{"formula": "CoNiIn2", "sg": "P4/mmm", "xc": "DFT (PBEsol)", "volume per atom [Å^3/atom]": 15}
{"formula": "Sn3Si2GeO12", "sg": "P2", "xc": "rigid-ion Morse (force field)", "volume per atom [Å^3/atom]": 17}
{"formula": "FeNi3", "sg": "Fm-3m", "xc": "PET-OMat-S (machine-learned potential)", "volume per atom [Å^3/atom]": 11, "experiment": "FeNi3 (Pm-3m): volume = 11.14 Å³/atom (diffraction)"}
{"formula": "TiSe2O6", "sg": "P21/c", "xc": "MACE-MPA-0 (machine-learned potential)", "volume per atom [Å^3/atom]": 15, "experiment": "volume = 13.75 Å³/atom (diffraction)"}